[DFT (PBE)] SrFe2P4O14 (P-1), spins ferromagnetic: E_form = -2.1 eV/atom
[r2SCAN+D3(BJ)] Ba₂SiO₄ (#62), at 6 GPa: volume per atom = 15 Å^3/atom [experiment: Ba2SiO4 (Pnma) at ambient pressure: volume = 15.84 Å³/atom (diffraction)]
[r2SCAN meta-GGA] Pb₃Zr₂TiO₉ (#38), at 6 GPa: electron effective mass = 1.81 m0
[DFT (PBE)] ZrCuPb (#194), (0001)-plane biaxial strain: +1.2%: unit-cell parameter a = 4.645 angstrom, length of lattice vector c = 6.436 angstrom, ρ_calc = 9.996 g cm⁻³, nearest-neighbor distance averaged over all atoms = 2.830 angstrom, shortest Cu–neighbor distance in the first coordination shell = 2.682 angstrom, d_max from Cu to its first coordination shell = 2.682 angstrom